In experiments on Ta2O5 (Amm2), the band gap is 4.0 eV (powder, diffuse reflectance). In experiments on Ta2O5 (phase not stated), the band gap is 4.0 eV (n-type). With hybrid DFT (HSE06), we obtain for orthorhombic Ta2O5 in Pmmn a theoretical min. direct gap of 4.53 eV, a theoretical E_g^SOC of 3.85 eV and a theoretical smallest direct gap including spin–orbit coupling (SOC) of 4.47 eV.
With hybrid DFT (HSE06), we obtain for tetragonal Tl2TcBr2Cl4 in I4/mmm a theoretical min. direct gap of 2.91 eV.
With GW (G₀W₀@r2SCAN), we obtain for As2O5 in P41212 a theoretical min. direct gap of 4.63 eV, a VBM quasiparticle weight Z of 0.78, a quasi-particle pole strength at the conduction band bottom of 0.82, a theoretical E_g^SOC of 4.63 eV and a theoretical smallest direct gap including spin–orbit coupling (SOC) of 4.63 eV.
Calculations on monoclinic Sr2AlPaO6 in P21/c with hybrid DFT (HSE06) yield a theoretical min. direct gap of 5.39 eV, a theoretical E_g^SOC of 5.15 eV and a theoretical smallest direct gap including spin–orbit coupling (SOC) of 5.15 eV.
Calculations on triclinic C12H13BF2O4 in P-1 with r2SCAN+rVV10 yield a theoretical min. direct gap of 2.85 eV.
With hybrid DFT (HSE06), we obtain for trigonal Ca2SeBr2 in P-3m1 a theoretical min. direct gap of 4.90 eV, a theoretical E_g^SOC of 4.10 eV and a theoretical smallest direct gap including spin–orbit coupling (SOC) of 4.85 eV.
Calculations on orthorhombic NdYbS3 in Cmcm with hybrid DFT (HSE06) (remark: 4f levels left out) yield a theoretical min. direct gap of 1.78 eV.
With hybrid DFT (HSE06), we obtain for Ba2CuSn2F14 in C2/c a theoretical min. direct gap of 5.27 eV and a theoretical E_g^SOC of 5.25 eV.
With hybrid DFT (HSE06), we obtain for cotunnite-type SrH2 a theoretical min. direct gap of 4.92 eV and a theoretical E_g^SOC of 4.15 eV.
Calculations on triclinic KGaSe3 in P1 with hybrid DFT (HSE06) yield a theoretical min. direct gap of 2.82 eV and a theoretical E_g^SOC of 2.66 eV.
Calculations on rhombohedral AgCoS2 in R-3m with hybrid DFT (HSE06) yield a theoretical min. direct gap of 2.50 eV and a theoretical E_g^SOC of 1.23 eV.
Calculations on CrPaOsO6 in P-31c with hybrid DFT (HSE06) yield a theoretical min. direct gap of 1.29 eV.
With hybrid DFT (HSE06), we obtain for Ac2HgO2S2 in P-3m1 a theoretical min. direct gap of 2.88 eV, a theoretical E_g^SOC of 2.78 eV and a theoretical smallest direct gap including spin–orbit coupling (SOC) of 2.78 eV.
Calculations on triclinic Mg2CdO2(SO4) in P-1 with hybrid DFT (HSE06) yield a theoretical min. direct gap of 4.70 eV and a theoretical E_g^SOC of 4.70 eV.
With hybrid DFT (HSE06), we obtain for triclinic CuNi2Mn3(PO4)6 in P1 a theoretical min. direct gap of 1.06 eV.
With hybrid DFT (HSE06), we obtain for Cs3NaAg2F9 in P-3m1 a theoretical min. direct gap of 1.08 eV.
With r2SCAN+rVV10, we obtain for VOF3 in P21/c a theoretical min. direct gap of 3.81 eV.
With hybrid DFT (HSE06), we obtain for cubic ZrCoRuAl in F-43m a theoretical min. direct gap of 0.90 eV.
With hybrid DFT (HSE06), we obtain for triclinic Sc(NH3)2Cl3 in P-1 a theoretical min. direct gap of 5.52 eV and a theoretical E_g^SOC of 5.50 eV.
With DFT (r2SCAN), we obtain for monoclinic Na2Cr2O7·2H2O in P21 a theoretical min. direct gap of 3.07 eV.
In the lab, Al2S3 (α, P61) shows a band gap of 4.1 eV (300 K). With hybrid DFT (HSE06), we obtain for Al2S3 in Cmc21 a theoretical min. direct gap of 4.00 eV and a theoretical E_g^SOC of 3.65 eV.
Calculations on Au(H5O2)(NO3)4·H2O in C2/c with hybrid DFT (HSE06) yield a theoretical min. direct gap of 3.93 eV, a theoretical E_g^SOC of 3.93 eV and a theoretical smallest direct gap including spin–orbit coupling (SOC) of 3.97 eV.
With hybrid DFT (HSE06), we obtain for trigonal Li2ZrF6 a theoretical min. direct gap of 9.13 eV and a theoretical E_g^SOC of 9.02 eV.
Calculations on Cs3Ge2Br4Cl3 in Imm2 with r2SCAN+rVV10 yield a theoretical min. direct gap of 1.35 eV.
With hybrid DFT (HSE06), we obtain for triclinic Li3TiV2O6 in P-1 a theoretical min. direct gap of 1.04 eV.
With hybrid DFT (HSE06), we obtain for trigonal Ba3HfZr2O9 in P-3m1 a theoretical min. direct gap of 5.07 eV, a theoretical E_g^SOC of 4.79 eV and a theoretical smallest direct gap including spin–orbit coupling (SOC) of 4.97 eV.
With hybrid DFT (HSE06), we obtain for rhombohedral Y2CO in R-3m a theoretical min. direct gap of 0.61 eV, a theoretical E_g^SOC of 0.36 eV and a theoretical smallest direct gap including spin–orbit coupling (SOC) of 0.61 eV.
With hybrid DFT (HSE06), we obtain for orthorhombic Cd2OS in Cmc21 a theoretical min. direct gap of 1.15 eV and a theoretical E_g^SOC of 1.06 eV.
Calculations on orthorhombic CaInGaO4 in Cmcm with hybrid DFT (HSE06) yield a theoretical min. direct gap of 3.12 eV and a theoretical E_g^SOC of 3.12 eV.
With hybrid DFT (HSE06), we obtain for monoclinic Tl2PbRuF8 in P2/m a theoretical min. direct gap of 2.57 eV.
Calculations on Ba3O(CO4) in I4/mcm with DFT (r2SCAN) yield a theoretical min. direct gap of 4.26 eV.
With hybrid DFT (HSE06), we obtain for Ba2CrF6 in Cmce a theoretical min. direct gap of 4.18 eV.